Calculations on Sc3InN4 (space group Pm-3m) (at 2.5 GPa) with PBEsol on HSE06 bands with spin–orbit coupling yield an orientation-averaged electron mobility at 300 K of 369.2 cm² V⁻¹ s⁻¹ and a directionally averaged hole mobility at 300 K of 231.9 cm² V⁻¹ s⁻¹.
Calculations on wurtzite GaP (ε_biax = +1.2% in the (10-10) plane) with PBEsol on HSE06 bands with spin–orbit coupling yield an orientation-averaged electron mobility at 300 K of 252.4 cm² V⁻¹ s⁻¹, a 300 K electron mobility averaged within the strain plane of 345.8 cm² V⁻¹ s⁻¹, a cross-plane electron mobility (normal to the strained plane, 300 K) of 65.80 cm² V⁻¹ s⁻¹, a directionally averaged hole mobility at 300 K of 352.9 cm² V⁻¹ s⁻¹, a ⟨μ_h⟩ in the strained plane (300 K) of 184.0 cm² V⁻¹ s⁻¹ and a hole mobility perpendicular to the strained plane at 300 K of 690.8 cm² V⁻¹ s⁻¹. Measurements on unstrained GaP (F-43m) find an electron mobility of 250 cm²/(V s) (300 K, handbook's upper value for pure samples). Measurements on unstrained GaP (zincblende, F-43m) find a hole mobility of 150 cm²/(V s) (300 K).